DFT results

Mg2GeO4 (P-3m1), (11-21) surface
functional: r²SCAN
surface energy: 1.4 J/m²

Ga3BN4 (P1), spin polarisation off
functional: r²SCAN
volume: 10 Å³ per atom

Y6In3O2(001) surface (I4/mmm)
functional: r²SCAN
work function: 3.2 eV

GdVO4 (I41/amd)
functional: r2SCAN+U with independent particles and r2SCAN+U's gap, where absorption reaches 1 per μm
photon energy at which absorption reaches 1 per μm: 3.67 eV

HfZrO (P21/c)
functional: linear response in r2SCAN
electron-phonon coupling λ in r2SCAN: 0.25

ZrTi2N (P63/mmc)
functional: r²SCAN
root-mean-square Fermi velocity: 2.49 10⁵ m/s
plasma frequency along a: 3.90 eV
plasma frequency along b: 3.90 eV
plasma frequency along c: 2.17 eV

yttrium orthochromite (Pnma)
functional: r2SCAN+U
remark: without scattering by spins
lattice thermal conductivity along a at 600 K by the Boltzmann equation in r2SCAN+U: 4.67 W/(m K)
lattice thermal conductivity along b at 600 K by the Boltzmann equation in r2SCAN+U: 4.58 W/(m K)
lattice thermal conductivity along c at 600 K by the Boltzmann equation in r2SCAN+U: 4.70 W/(m K)
lattice thermal conductivity in its best direction at 600 K by the Boltzmann equation in r2SCAN+U: 4.70 W/(m K)
mean lattice thermal conductivity with one isotope of each element at 600 K by the Boltzmann equation in r2SCAN+U: 4.66 W/(m K)

Li4SrP2 (R-3m)
functional: HSE06
lattice thermal conductivity along a at 300 K by the Boltzmann equation in HSE06: 4.34 W/(m K)
lattice thermal conductivity along b at 300 K by the Boltzmann equation in HSE06: 4.34 W/(m K)
lattice thermal conductivity along c at 300 K by the Boltzmann equation in HSE06: 2.96 W/(m K)
free path beyond which half of the heat is carried at 300 K by the Boltzmann equation in HSE06: 23.6 nm
mean lattice thermal conductivity with one isotope of each element at 300 K by the Boltzmann equation in HSE06: 3.94 W/(m K)
share of the heat-carrying phonons' scattering that is by four-phonon collisions at 300 K by the Boltzmann equation in HSE06: 6.5 %

Cu2MgSnTe4 (I-42m)
functional: r²SCAN
lattice thermal conductivity in its best direction at 300 K by the Boltzmann equation in r2SCAN: 6.44 W/(m K)

ordered Mg0.75Zn0.25Se (P-43m)
functional: r²SCAN
lattice thermal conductivity in its best direction at 300 K by the Boltzmann equation in r2SCAN: 16.26 W/(m K)

gallium monosulfide (R-3m)
functional: HSE06
theoretical least direct gap: 2.58 eV
experiment: GaS (3-layer polytype, R-3m): band gap 2.55 eV (film, room-temperature photoluminescence)

Cs2Li2GeO4 (P-1)
functional: HSE06
theoretical least direct gap: 5.42 eV
theoretical band gap with spin-orbit coupling: 5.32 eV

GeAsSe (Pnna)
functional: r2SCAN+rVV10
volume: 26 Å³ per atom
experiment: volume 24.94 Å³/atom (diffraction)

Sn3Se4 (R-3m)
functional: r2SCAN+rVV10
remark: without scattering by electrons; metallic, and in good metals electrons carry most of the heat; the lattice part leaves out scattering by electrons, so may be too high
lattice thermal conductivity along a at 300 K by the Boltzmann equation in r2SCAN: 2.42 W/(m K)
lattice thermal conductivity along b at 300 K by the Boltzmann equation in r2SCAN: 2.42 W/(m K)
lattice thermal conductivity along c at 300 K by the Boltzmann equation in r2SCAN: 0.41 W/(m K)
lattice thermal conductivity in its best direction at 300 K by the Boltzmann equation in r2SCAN: 2.42 W/(m K)

K2SiN2 (Ibam), temperature: 300
functional: HSE06
lattice thermal conductivity along c at 300 K by the Boltzmann equation in HSE06: 19.19 W/(m K)

rubidium monogermanide (I41/acd)
functional: AMSET without the carriers' screening of phonons (r2SCAN's bands fitted to HSE06's, with spin-orbit coupling)
mobility of holes at 600 K by AMSET: 2 cm²/(V s)
peak power factor with holes at 600 K by AMSET: 0.9 μW/(cm K²)
Seebeck coefficient with 10¹⁹ holes per cm³ at 600 K by AMSET: 373 μV/K
peak figure of merit with holes at 600 K for an assumed lattice: 0.05
mobility of holes at 600 K by AMSET along the second-best axis: 2 cm²/(V s)
rate at which polar phonons scatter holes in the pure crystal at 600 K: 441.9 per ps

Sc3GaO6 (R-3), spin polarisation off
functional: r²SCAN
volume: 11 Å³ per atom

BiInTeO6 (P-31c)
functional: r²SCAN
bulk modulus: 138 GPa

Hg2CdZnS4 (I-42m), temperature: 300, mass of: Hg, mass: 89.0
functional: Boltzmann equation in r2SCAN, with Hg's mass set to 89
mean lattice thermal conductivity at 300 K by the Boltzmann equation in r2SCAN, with one element's mass changed: 1.51 W/(m K)
lattice thermal conductivity in its best direction at 300 K by the Boltzmann equation in r2SCAN, with one element's mass changed: 1.61 W/(m K)
lattice thermal conductivity in its worst direction at 300 K by the Boltzmann equation in r2SCAN, with one element's mass changed: 1.30 W/(m K)
ratio of the best direction's lattice thermal conductivity to the worst's at 300 K by the Boltzmann equation in r2SCAN, with one element's mass changed: 1.24
mean lattice thermal conductivity with one isotope of each element at 300 K by the Boltzmann equation in r2SCAN, with one element's mass changed: 1.52 W/(m K)
mean width of the phonons, as a share of their frequency, at 300 K by the Boltzmann equation in r2SCAN, with one element's mass changed: 3.56 %

SrAu2SiSe4 (I222)
functional: r2SCAN+rVV10
shear modulus: 11 GPa
Young's modulus: 29 GPa

Ni4TiGeO8 (R3m)
functional: r2SCAN+U
largest atomic moment: 1.65 μB
magnetisation: 0.00 T
lead of parallel spins over the best other order: -21.6 meV per magnetic atom

K2PbIn2O6 (C2/m), temperature: 900, bands: hse06, doping: 19
functional: Boltzmann transport with scattering in proportion to the density of states (r2SCAN's bands fitted to HSE06's, with spin-orbit coupling)
Seebeck coefficient with 10¹⁹ electrons per cm³ at 900 K, with scattering in proportion to the density of states: -271 μV/K
Seebeck coefficient with 10¹⁹ holes per cm³ at 900 K, with scattering in proportion to the density of states: 698 μV/K

NbCoB2 (Pnma)
functional: r²SCAN
energy of formation: -0.6 eV per atom

Cr3SiB4 (Pmmm), wavelength: 633, thickness: 10
functional: PBEsol, from the optical spectrum
plasma energy of the free electrons: 3.63 eV